Sr₄Ti₃O₁₀ (#139), -0.8% equibiaxial strain in (110) by rigid-ion Morse (force field) => volume 12.7 Å³ per atom
ordered In₀.₇₅Al₀.₂₅Sb₀.₅As₀.₅ (#5) by vdW-DF3-opt1 => volume 29.8 Å³ per atom
B3 BeS, -1% equibiaxial strain in (111) by GAM => volume 14.6 Å³ per atom
SrCd₃O₄ (#221) by PET-MAD-S 1.6 (machine-learned potential) => volume 14.0 Å³ per atom
BaCrF6 (R-3m), +0.5% biaxial strain in the (0001) plane by MACE-MPA-0 (machine-learned potential) => volume 15.3 Å³ per atom [experiment: unstrained BaCrF6 (R-3m): volume 13.83 Å³/atom (diffraction)]
211 MAX phase Ti₂AlC by DFT-LDA => volume 13.3 Å³ per atom
LaNiGe2 (R-3m) by DFT-LDA => volume 18.5 Å³ per atom
Fe2Si (P-3m1), +0.5% biaxial strain in the (0001) plane by SevenNet-l3i5 (machine-learned potential) => volume 10.8 Å³ per atom